Simulation summary

Q: What does PET-OMat-S+D3(BJ) (machine-learned potential) give for COS (carbonyl sulphide) (R3m, #160)?
A: The cell volume per atom is 21.2 A^3/atom.

Task: estimate the vdW-DF2 result for CF4 (C2/c) (at 8 GPa).
Answer: cell volume per atom 9.6 A^3/atom
In the lab, CF4 (C2/c) at ambient pressure shows a volume of 13.32 Å³/atom (diffraction).

Q: What does SevenNet-0 (machine-learned potential) give for the Ti-Mn-Fe compound Ti₄Mn₃Fe (I4/mmm, #139)?
A: The cell volume per atom is 13.2 A^3/atom.

Q: What does DFT-LDA give for Re4S2Te3Se3 (Pm)?
A: The cell volume per atom is 20.5 A^3/atom.

Q: What does GGA-PBEsol give for Be₇CdS₅Se₃ (P3m1, #156)?
A: The cell volume per atom is 16.4 A^3/atom.

Task: estimate the r2SCAN meta-GGA result for iron bismuth lead oxide (FeBi₂PbO₆) (R3, #146) (R3 ordered phase, 100% dissimilar pairs).
Answer: cell volume per atom 14.5 A^3/atom

Task: estimate the PET-MAD-S 1.6 (machine-learned potential) result for barium calcium cadmium arsenide (BaCaCdAs₂) (Cmc2₁, #36).
Answer: cell volume per atom 28.4 A^3/atom

Q: What does GGA-PBE give for holmium iron silicide (Ho₄Fe₅Si₃) (P4mm, #99)?
A: The cell volume per atom is 17.5 A^3/atom.